Formula & Symmetry & Case & Theory & Remark & Result & measured \\
\hline
Co2NiSi6 & I4/mmm & +2.4% biaxial strain in the (001) plane, other dimensions held & r2SCAN meta-GGA & - & DOS near EF (about ±0.2 eV) 0.236 states/eV per atom; ΔE vs. the undeformed cell 17.83 meV/atom; mean in-plane normal stress in the tension-positive convention 8.869 GPa & - \\
NaGaSSe & - & ultrathin sheet & PW91 & - & DOS near EF (about ±0.2 eV) 1.383 states/eV per atom & - \\
CaPb2AsBi & P3m1 & - & DFT (PBEsol) & - & DOS near EF (about ±0.2 eV) 0.355 states/eV per atom & - \\
rock-salt GaAs & Fm-3m & - & DFT (PBE) & - & DOS near EF (about ±0.2 eV) 0.578 states/eV per atom; Fermi velocity averaged over the Fermi surface 9.199 10⁵ m/s; Hill-averaged shear modulus GH 21.85 GPa; polycrystalline Young's modulus (Hill) 59.48 GPa; E − EZB 322.6 meV/atom; VRH Poisson's ratio 0.361 & GaAs (F-43m): shear modulus 47 GPa (polycrystal, 298 K), Poisson's ratio 0.24; GaAs (zincblende, F-43m): Young's modulus 120 GPa \\
PtAgCuAl & F-43m & - & MS2 & - & DOS near EF (about ±0.2 eV) 0.309 states/eV per atom; Fermi velocity averaged over the Fermi surface 10.90 10⁵ m/s & - \\
PtPdSi2 & Pmn21 & -1.5% uniaxial strain along [010] & DFT (PBEsol) & - & DOS near EF (about ±0.2 eV) 0.228 states/eV per atom; ΔE vs. the undeformed cell 2.232 meV/atom; axial stress under uniaxial loading (tensile positive) -3.156 GPa & - \\
Mn2As & P4/nmm & +1.2% uniaxial strain along [110] & DFT-LDA & - & DOS near EF (about ±0.2 eV) 0.535 states/eV per atom; degree of spin polarisation around EF -48.62 %; largest single-site spin moment (m_max) 3.136 Bohr magnetons & unstrained Mn2As (P4/nmm): ordered moment 3.5 μB (for Mn, neutron powder diffraction) \\
WC-type WN & - & - & DFT (PBEsol) & - & DOS near EF (about ±0.2 eV) 0.490 states/eV per atom; Fermi velocity averaged over the Fermi surface 7.344 10⁵ m/s & - \\
SiC & P3m1 & - & vdW-DF-cx & - & DOS near EF (about ±0.2 eV) 0.168 states/eV per atom & - \\
K2TaCl6 & Fm-3m & - & DFT (PBEsol) & - & DOS near EF (about ±0.2 eV) 0.786 states/eV per atom & - \\
rock-salt ZrN & - & - & AM05 & - & DOS near EF (about ±0.2 eV) 0.325 states/eV per atom; Fermi velocity averaged over the Fermi surface 10.39 10⁵ m/s; Hill-averaged shear modulus GH 163.5 GPa; polycrystalline Young's modulus (Hill) 407.9 GPa; elastic stiffness c11 592.0 GPa; elastic stiffness c12 107.9 GPa & shear modulus 159 GPa (NaCl type), Young's modulus 510 GPa (fcc), C11 471 GPa (rock salt), C12 88 GPa (295 K, neutron scattering) \\
Cr3Si-type Mo3Pt & - & +2% biaxial strain in the (111) plane, other dimensions held & DFT (PBE) & doubtful: the average over energy may be far from the value at the Fermi level itself, and can even change the other way & DOS near EF (about ±0.2 eV) 1.127 states/eV per atom & - \\
antiperovskite Sc3InN & Pm-3m & +1% biaxial strain in the (001) plane & DFT (PBEsol) & - & DOS near EF (about ±0.2 eV) 0.472 states/eV per atom; ΔE vs. the undeformed cell 2.619 meV/atom; mean in-plane normal stress in the tension-positive convention 2.495 GPa & - \\
Zn6AlBi & R-3m & - & DFT (PBE) & - & DOS near EF (about ±0.2 eV) 0.357 states/eV per atom & - \\
Li4NiHg2Sn & R3m & +1.6% uniaxial strain along [0001], other dimensions held & WC & - & DOS near EF (about ±0.2 eV) 0.344 states/eV per atom & - \\
Ti2CuAl & P4/mmm & +1% biaxial strain in the (001) plane & TPSS & - & DOS near EF (about ±0.2 eV) 1.005 states/eV per atom & - \\
ordered Ir2Si0.5Ge0.5 & P-6m2 & - & RPBE & - & DOS near EF (about ±0.2 eV) 0.517 states/eV per atom & - \\
ZrTiGe2Si2 & F222 & - & r2SCAN meta-GGA & - & DOS near EF (about ±0.2 eV) 0.325 states/eV per atom & - \\
ZnAl & R-3m & on the lattice of CdAl & DFT (PBE) & - & DOS near EF (about ±0.2 eV) 0.413 states/eV per atom; Fermi velocity averaged over the Fermi surface 12.53 10⁵ m/s & - \\
ordered AlAs0.5Sb0.5 & P-4m2 & - & SCAN & - & DOS near EF (about ±0.2 eV) 0.360 states/eV per atom & - \\
Co2AgAl3 & Cm & at 3 GPa & DFT (PBEsol) & - & DOS near EF (about ±0.2 eV) 0.531 states/eV per atom & - \\
TaVN2 & P4/mmm & at 5 GPa & DFT (PBEsol) & - & DOS near EF (about ±0.2 eV) 0.713 states/eV per atom; Fermi velocity averaged over the Fermi surface 4.996 10⁵ m/s & - \\
CdSiP2 & P3m1 & on the lattice of GeSiP2 & rVV10 & - & DOS near EF (about ±0.2 eV) 0.737 states/eV per atom; Fermi velocity averaged over the Fermi surface 3.866 10⁵ m/s & - \\
In4P2AsN & R3m & - & DFT (PBE) & - & DOS near EF (about ±0.2 eV) 0.086 states/eV per atom & - \\
HgGaSSe & - & ultrathin sheet, +2% biaxial strain in its plane & r2SCAN meta-GGA & - & DOS near EF (about ±0.2 eV) 0.449 states/eV per atom & - \\
MnCoSn2 & Fm-3m & -1.6% biaxial strain in the (111) plane & DFT (PBEsol) & not the ground state & DOS near EF (about ±0.2 eV) 1.139 states/eV per atom; Fermi velocity averaged over the Fermi surface 2.492 10⁵ m/s; degree of spin polarisation around EF -56.63 %; largest single-site spin moment (m_max) 2.728 Bohr magnetons; mean in-plane normal stress in the tension-positive convention 2.205 GPa & - \\
cubic LaH2 & - & - & WC & - & DOS near EF (about ±0.2 eV) 0.329 states/eV per atom; Fermi velocity averaged over the Fermi surface 4.947 10⁵ m/s & - \\
FeVN2 & R-3m & - & r2SCAN meta-GGA & - & DOS near EF (about ±0.2 eV) 0.820 states/eV per atom; Fermi velocity averaged over the Fermi surface 2.533 10⁵ m/s & - \\
TaWS3Se & P3m1 & +1% biaxial strain in the (0001) plane, other dimensions held & PBE+D3(BJ) & - & DOS near EF (about ±0.2 eV) 0.410 states/eV per atom; ΔE vs. the undeformed cell 2.960 meV/atom; mean in-plane normal stress in the tension-positive convention 2.587 GPa & - \\
hexagonal Ni2In & P63/mmc & at 2 GPa & TPSS & - & DOS near EF (about ±0.2 eV) 0.676 states/eV per atom & - \\
Pt4NiAl5 & P3m1 & - & DFT (PBE) & - & DOS near EF (about ±0.2 eV) 0.405 states/eV per atom & - \\
VN & P63/mmc & on the lattice of MoN & DFT (PBE) & - & DOS near EF (about ±0.2 eV) 0.465 states/eV per atom; Fermi velocity averaged over the Fermi surface 2.645 10⁵ m/s & - \\